DFT results

* stannite silver zinc tin sulfide, substitutional Pb impurity at the Sn site (PbSn), on 1 of 4 sublattice sites: HSE06 unit-cell edge length a 5.536 Å, lattice constant c 12.22 Å, doped-site bond distance d_avg, averaged over the 4 nearest neighbours 2.509 Å, per-atom volume change ΔV/V0 0.711 %
* GaZnTiZr(100) (space group I-4m2), thickness t = 6.2 Å: HSE06 (remark: doubtful: it includes the strain energy of another functional's geometry) surface formation energy 1.7 J/m2
* Ba2Pd4AuGe3 (space group P-4m2), neutral Pd-on-Ge antisite (4-fold site), 30-atom cell, from the pure elements: r²SCAN ΔEf -0.2 eV
* TlLi2AsI6 (space group R-3): PET-MAD-S 1.6 (machine-learned potential) B0 13 GPa
* CoIr3(100) (space group Imm2), thickness t = 6.7 Å: PBEsol surface formation energy 3.3 J/m2
* FeNaP (space group P4/nmm): PBEsol B0 55 GPa
* germanium disulfide (space group I-42d), substitutional Br impurity at the S site (BrS), on 1 of 32 sublattice sites: HSE06 computed largest eigenvalue gap in the neighborhood of the Fermi level 2.045 eV, computed HOMO-LUMO gap 0.928 eV, M_tot per cell 1 μB, largest single-site spin moment (m_max) 0.124 μB [experiment: undoped GeS2 (amorphous): optical gap = 3.2 eV (298 K, approximate)]
* SrIr2Ge2 (space group I4/mmm), (100) surface, 4.2 Å film: HISS vacuum work function 4.2 eV
* PbZr2O2 (space group I4/mmm), neutral B in an interstitial position (B_i), 25-atom simulation cell: PBEsol mean density of states in a window of roughly ±0.4 eV centred on EF 0.329 states/eV per atom
* GaS (space group R-3m), Hg substituting for Ga, 1 in 14: rMS-RPBEl computed largest eigenvalue gap in the neighborhood of the Fermi level 1.624 eV, computed HOMO-LUMO gap 0.000 eV [experiment: GaS (3-layer polytype, R-3m): band gap = 2.55 eV (film, room-temperature photoluminescence)]
* Ca4N2ClI (space group R-3m), substitutional As impurity at the N site (AsN), on 1 of 8 sublattice sites: r²SCAN+D3(BJ) energy of substitution 0.7 eV
* Ba2CN2BrI (space group P1): evGW0@r²SCAN computed VBM–CBM gap 5.7 eV
* Sn3Fe5 (space group Cmmm): BEEF-vdW net magnetization 1.2 μB per atom
* In4CdSb4S (space group R3m): SevenNet-0 (machine-learned potential) isotropic shear modulus μ (Hill approximation) 11.61 GPa, Young's modulus E in the Hill approximation 31.49 GPa, elastic stiffness c11 52.64 GPa, elastic stiffness c12 28.97 GPa, elastic stiffness c13 27.34 GPa, elastic stiffness c33 56.96 GPa
* PdHfSi (space group Pnma), neutral vacancy on the Hf sublattice (VHf), supercell size: 24 atoms, reference: pure elements: r²SCAN ΔEf 4.0 eV
* NiCo3Ir (space group Cm): LDA mean density of states in a window of roughly ±0.4 eV centred on EF 1.411 states/eV per atom, spin polarisation of the electronic states near the Fermi level -35.64 %, largest single-site spin moment (m_max) 1.657 μB
* Mg2Pt3Al (space group Cmmm), (010) surface, 18.5 Å film: PBEsol vacuum work function 4.6 eV
* SnK2Br4(110) (space group C2/m), thickness t = 8.1 Å: HSE06 computed VBM–CBM gap 3.9 eV
* W3NbS4Se4 (space group P-6m2), neutral vacancy on the S sublattice (VS) (next to 3 W), supercell size: 36 atoms, reference: pure elements: rev-vdW-DF2 ΔEf 3.7 eV
* copper zinc silicon sulfide (space group Pc), substitutional In impurity at the Si site (InSi), on 1 of 4 sublattice sites: HSE06 computed largest eigenvalue gap in the neighborhood of the Fermi level 2.693 eV, computed HOMO-LUMO gap 0.000 eV [experiment: undoped Cu2ZnSiS4 (orthorhombic, wurtzite-derived, Pmn21): band gap = 2.94 eV]
* Cr2Rh3Pt4 (space group C2/m), (001) surface, 7.6 Å film: LDA (remark: not the ground state) mean density of states in a window of roughly ±0.2 eV centred on EF 1.748 states/eV per atom, spin polarisation of the electronic states near the Fermi level 19.34 %, largest single-site spin moment (m_max) 2.454 μB
* Au5Pt4(110) (space group I4/mmm), thickness t = 6.0 Å: r²SCAN+D3(BJ)-ATM+SOC (remark: doubtful: it includes the strain energy of another functional's geometry) surface formation energy 2.1 J/m2
* AgScSe2(001) (space group P2_12_12_1), thickness t = 6.5 Å: r²SCAN conduction band minimum below the vacuum level 4.3 eV
* CrTlF6 (space group R-3), neutral Cr-on-Tl antisite defect (CrTl), 32-atom simulation cell: PBEsol+DMFT largest long-lived d-shell local moment in the paramagnetic state 2.952 μB, maximum short-time (τ = 0) d-shell moment 3.028 μB